Calculated properties

| crystal | space group | system | method | calculated smallest direct gap [eV] | experimental value |
|---|---|---|---|---|---|
| beta-SrBr2 | Fm-3m | - | PW91 | 4.521 | - |
| MgO | Fm-3m | +3% shear strain between [110] and [001] | PBE+D4 | 4.177 | unstrained MgO (Fm-3m): band gap = 7.8 eV (direct) |
| zinc blende BP | - | +1.5% (110) biaxial strain | GW (G0W0@PBE) | 4.009 | BP (F-43m): smallest direct gap = 4.25 eV (film, photo- and electroreflectance) |
| 2H-SnS2 | - | +1% (0001) biaxial strain, out-of-plane dimension fixed | PBEsol+D3(BJ) | 1.274 | unstrained SnS2 (P-3m1): smallest direct gap = 2.88 eV (optical measurement) |